Formula; Space group; Functional; V/N [A^3/atom]; expt.
ScBiS3; R3c, No. 161; DFT (PBEsol); 23.3; -
PdPtSi2; Pmc2_1, No. 26; DFT (PBEsol); 14.7; -
B1 YSb; -; DFT (r2SCAN); 30.0; volume 29.28 Å³/atom (diffraction)
Hg2MgTe3; P-3m1, No. 164; DFT (PBEsol); 26.9; -